First-principles data

Crystal, Space group, Case, Theory, Remark, ΔE_f [eV per atom], experiment
Cu2TlSe2, "I4/mmm, #139", -, PBEsol, -, -0.24, "formation enthalpy = -118.6 kJ/mol (298 K, EMF of cells with a Cu+ solid electrolyte)"
PdIr3GeSi, "Pmma, #51", -, PBE, -, -0.19, -
Mn5Si3-type Zr5Si3, -, -, PBE, -, -0.83, formation enthalpy = -137.6 kcal/mol (298 K)
Fe6CuNi, "P4/mmm, #123", -, MACE-MPA-0 (machine-learned potential), -, 0.08, -
CuS, "Pmmn, #59", -, MACE-MPA-0 (machine-learned potential), doubtful: it includes the strain energy of another functional's geometry, 0.08, CuS (P63/mmc): formation enthalpy = -53.1 kJ/mol (298 K)
KScF4, "I-4m2, #119", -, LDA, doubtful: it includes the strain energy of another functional's geometry, -3.63, -
Lu2ZnS4, "Fd-3m, #227", -, PBE+D3(BJ), doubtful: it includes the strain energy of another functional's geometry, -1.77, -
SrSn2Sb2, P-3m1, -, RPBE, doubtful: it includes the strain energy of another functional's geometry, -0.28, -
LaScInN3, "Imm2, #44", -, PBEsol, -, -1.02, -
Cd3SnTe4, "I4/mmm, #139", -, PBE, -, -0.29, -
TiSe, "Pm-3m, #221", -, PBE, -, -0.90, "TiSe (phase not stated): formation enthalpy = -222 kJ/mol (298.15 K, provisional value, uncertainty 42 kJ/mol, phase homogeneity range uncertain, calorimetry)"
ThO2, I41/amd, -, LDA, -, -4.02, ThO2 (Fm-3m): formation enthalpy = -1222 kJ/mol (298 K)
Mo2F5, "C2/c, #15", -, PBE, "not the ground state; doubtful: the run may have ended in a false, metastable or unconverged electronic or spin state", -1.86, -
ZnLiAl, P4mm, -, LDA, -, -0.01, -
Ba2CoZnS4, "P4/mmm, #123", -, PBEsol, -, -1.17, -
MoCr2Ge6, C222, -, PET-OMat-S (machine-learned potential), -, 0.06, -
Sn3C5, "P-43m, #215", -, PBEsol, -, 1.14, -
ordered AuAl1.25In0.75, "P-42m, #111", -, PBE, -, -0.32, -
Mn2Co4SnSb, R-3m, -, rVV10, -, -0.05, -
cubic Ca2Ge, -, -, r2SCAN, -, -0.73, -
SbB7N8, "Cm, #8", -, WC, doubtful: it includes the strain energy of another functional's geometry, -1.08, -
HfFe6Ge6-type LuMn6Sn6, -, -, PBE, -, -0.12, -
Yb2SO, "P4/mmm, #123", -, PBE, doubtful, -2.26, -
ordered W0.5Mo0.5S2, -, two-dimensional crystal, PBEsol, -, -0.76, -